Simulation summary

When Cs2PdBi2 (space group Cmcm, no. 63) is calculated with HSE06, the calculated band gap is 1.01 eV. When Ag2CuNiIn4 (space group P-6m2, no. 187) (1 + 1 superlattice) is calculated with PBEsol, the calculated band gap is 0.00 eV. We ran r2SCAN+rVV10 on a 2D slab of CrSCl (chromium sulfide chloride) (two layers, turned 180°, Cl over Cr) and found that its calculated band gap is 1.33 eV. We ran PBEsol on PbSiGe6C2 (space group Pmm2) (2 + 2 superlattice) and found that its calculated band gap is 0.00 eV. We ran LDA on ordered Si0.5Ge0.5O2 (space group P2221, no. 17) (2 + 2 superlattice) and found that its calculated band gap is 4.55 eV. We ran PBEsol on MnFeCo2Ge2 (space group Pmc21, no. 26) (1 + 1 superlattice) and found that its calculated band gap is 0.00 eV. We ran HSE06 on MgSiAsP (space group I212121, no. 24) (1 + 1 superlattice) and found that its calculated band gap is 1.91 eV. When CoPdSi2 (space group Pmn21) (2 + 2 superlattice) is calculated with HSE12, the calculated band gap is 0.00 eV. When Cs2BiSbTe4 (space group Pm, no. 6) (1 + 1 superlattice) is calculated with HSE06, the calculated band gap is 1.16 eV. When Pb3SnSeSTe2 (space group Cm, no. 8) (1 + 1 superlattice) is calculated with WC, the calculated band gap is 0.52 eV. We ran AM05 on MoSi2-type Cr2Al and found that its calculated band gap is 0.00 eV. When In3Ga3As2Sb4 (space group C222, no. 21) (1 + 1 superlattice) is calculated with HSE12, the calculated band gap is 0.00 eV. We ran r2SCAN+D3(BJ) on a 2D slab of Ti2PSe2 (two layers, parallel, Se over Ti) and found that its calculated band gap is 0.00 eV. We ran HSEsol on FrKAg2Te2 (space group P-3m1, no. 164) and found that its calculated band gap is 1.23 eV. We ran HSE06 on RuWO4 (space group Cmmm, no. 65) (1 + 1 superlattice) and found that its calculated band gap is 0.00 eV. When CsTlNiSe2 (space group Imm2, no. 44) is calculated with WC, the calculated band gap is 0.15 eV. We ran PBEsol+D3(BJ) on ordered Ba2Zn0.5Cd0.5 (space group P4/mmm, no. 123) (1 + 1 superlattice) and found that its calculated band gap is 0.00 eV. We ran HSE06 on TaNbWAl (space group P4mm, no. 99) (1 + 1 superlattice) and found that its calculated band gap is 0.00 eV. When PbSn2S2Te (space group Cmc21, no. 36) is calculated with PBEsol, the calculated band gap is 0.75 eV. We ran LC-ωPBE on ordered Si0.5Sn0.25Ge0.25 (space group P-4m2, no. 115) (2 + 2 superlattice) and found that its calculated band gap is 5.00 eV. When Rb2AgCuTe2 (space group P-6m2, no. 187) is calculated with HSE06, the calculated band gap is 1.25 eV. When Zr4TaWAu2 (space group P4/mmm, no. 123) (1 + 1 superlattice) is calculated with rev-vdW-DF2, the calculated band gap is 0.00 eV. When zinc-blende boron phosphide is calculated with r2SCAN, the calculated band gap is 1.44 eV. In the lab, it shows a band gap of 2.1 eV. When Mo2IrPt5 (space group Amm2, no. 38) is calculated with TASK, the calculated band gap is 0.00 eV.